* Zn4SSeTe2 [R3m, no. 160]: MACE-MPA-0 (machine-learned potential) shear modulus (VRH average) 20.70 GPa, VRH-averaged elastic modulus E 54.15 GPa, elastic modulus C11 78.81 GPa, elastic modulus C12 32.91 GPa, elastic modulus C13 26.22 GPa, elastic modulus C33 95.12 GPa
* InGaPSb [Pmm2], on the lattice of InGaAsSb: PET-OMAD-S (machine-learned potential) shear modulus (VRH average) 25.37 GPa, VRH-averaged elastic modulus E 63.33 GPa, Voigt-Reuss-Hill Poisson ratio ν_VRH 0.248, speed of sound (longitudinal, polycrystalline) 3.916 km/s, polycrystalline shear wave velocity 2.267 km/s, Debye temperature derived from elastic moduli 245.7 K
* NaAgSe [P4/nmm, no. 129]: DFT (LDA) (remark: doubtful) shear modulus (VRH average) 19.09 GPa, VRH-averaged elastic modulus E 50.43 GPa, elastic modulus C11 75.99 GPa, elastic modulus C12 28.51 GPa, elastic modulus C13 34.59 GPa, elastic modulus C33 75.06 GPa
* rock-salt lead telluride [Fm-3m, no. 225]: PET-OMAD-S (machine-learned potential) shear modulus (VRH average) 19.82 GPa, VRH-averaged elastic modulus E 50.95 GPa, elastic modulus C11 114.9 GPa, elastic modulus C12 1.93 GPa, elastic modulus C44 8.03 GPa, Voigt-Reuss-Hill Poisson ratio ν_VRH 0.285 [expt.: shear modulus = 23.1 GPa, Young's modulus = 56 GPa (cubic, polycrystal, 293 K, isotropic average from single-crystal data), C11 = 107.95 GPa (altaite, 298 K), C12 = 7.7 GPa (single crystal, 298 K, adiabatic), C44 = 13.43 GPa (single crystal, 303.2 K), Poisson's ratio = 0.26]
* Fe3Cu5 [P4mm]: EAM (force field) shear modulus (VRH average) 37.58 GPa, VRH-averaged elastic modulus E 102.8 GPa, Voigt-Reuss-Hill Poisson ratio ν_VRH 0.368
* Al2GaN3 [P3m1, no. 156]: DFT-PBEsol shear modulus (VRH average) 114.3 GPa, VRH-averaged elastic modulus E 287.4 GPa, elastic modulus C11 366.9 GPa, elastic modulus C12 133.8 GPa, elastic modulus C13 100.9 GPa
* CdSiN2 [P3m1, no. 156]: DFT-PBEsol (remark: doubtful) shear modulus (VRH average) 65.12 GPa, VRH-averaged elastic modulus E 170.9 GPa, elastic modulus C11 222.9 GPa, elastic modulus C12 101.3 GPa, elastic modulus C13 90.74 GPa, elastic modulus C33 389.2 GPa
* InGa4AsSb4 [R3m, no. 160]: PET-MAD-S 1.6 (machine-learned potential) shear modulus (VRH average) 27.72 GPa, VRH-averaged elastic modulus E 69.91 GPa, elastic modulus C11 88.37 GPa, elastic modulus C12 28.96 GPa, elastic modulus C13 25.71 GPa, elastic modulus C33 101.8 GPa
* ScNiBi [F-43m, no. 216], on the lattice of ScNiSb: PBEsol+U shear modulus (VRH average) 70.07 GPa, VRH-averaged elastic modulus E 179.1 GPa, elastic modulus C11 242.8 GPa, elastic modulus C12 80.46 GPa, elastic modulus C44 63.52 GPa, largest local magnetic moment (spin contribution) 0.000 μ_B
* HfTa3O8 [C2/m]: PET-OMat-S (machine-learned potential) shear modulus (VRH average) 94.47 GPa, VRH-averaged elastic modulus E 250.1 GPa
* Al8BSi5 [R-3m]: PET-OMat-S (machine-learned potential) shear modulus (VRH average) 10.59 GPa, VRH-averaged elastic modulus E 30.17 GPa, elastic modulus C11 90.03 GPa, elastic modulus C12 57.96 GPa, elastic modulus C13 44.53 GPa, elastic modulus C33 130.2 GPa
* marcasite-type ruthenium diphosphide: DFT-PBEsol shear modulus (VRH average) 147.6 GPa, VRH-averaged elastic modulus E 358.1 GPa, Voigt-Reuss-Hill Poisson ratio ν_VRH 0.213, speed of sound (longitudinal, polycrystalline) 8.005 km/s, polycrystalline shear wave velocity 4.834 km/s
* Ge2N2O [Imm2, no. 44]: DFT-PBE shear modulus (VRH average) 54.01 GPa, VRH-averaged elastic modulus E 132.1 GPa, energy per atom referenced to the Cmc21 structure 24.68 meV atom⁻¹
* sulfur [P3_121, no. 152]: DFT-PBE shear modulus (VRH average) 3.61 GPa, VRH-averaged elastic modulus E 9.05 GPa, elastic modulus C11 1.74 GPa, elastic modulus C12 0.69 GPa, elastic modulus C13 0.87 GPa [expt.: S (Fddd): Young's modulus = 19.5 GPa; S (orthorhombic, Fddd): shear modulus = 5.3 GPa (single crystal, 298 K, isotropic average)]
* Nb6CN2 [P312]: PET-MAD-S 1.6 (machine-learned potential) shear modulus (VRH average) 82.26 GPa, VRH-averaged elastic modulus E 219.1 GPa, elastic modulus C11 317.8 GPa, elastic modulus C12 148.5 GPa, elastic modulus C13 175.2 GPa, elastic modulus C33 317.6 GPa
* Cd2C [Fm-3m, no. 225]: PET-MAD-S 1.6 (machine-learned potential) shear modulus (VRH average) 38.94 GPa, VRH-averaged elastic modulus E 103.0 GPa, elastic modulus C11 198.5 GPa, elastic modulus C12 45.65 GPa, elastic modulus C44 23.91 GPa, Voigt-Reuss-Hill Poisson ratio ν_VRH 0.322